Calculated properties

Compound & Symmetry & Case & Theory & Remark & Result & observed \\
\hline
Ga$_{3}$P$_{2}$As & Cm & - & GGA-PBEsol & - & lattice constant a 6.746 Å; lattice constant b 11.69 Å; lattice constant c 6.748 Å; density 4.582 g/cm³; mean distance to the nearest neighbour 2.366 Å; β of the conventional cell 109.5 ° & - \\
CaCuP & P6$_{3}$/mmc & (11$\bar{2}$0) slab, slab thickness = 8.0 Å & GGA-PBEsol & - & surface energy 1.24 J/m2 & - \\
ordered MoS$_{1.5}$Te$_{0.5}$ & Cm & - & rev-vdW-DF2 & doubtful: it includes the strain energy of another functional's geometry & formation energy -0.84 eV/atom & - \\
cesium bismuth bromide perovskite & - & - & r²SCAN+D3(BJ)-ATM & - & volume 38.6 Å³/atom & volume = 38.79 Å³/atom (diffraction) \\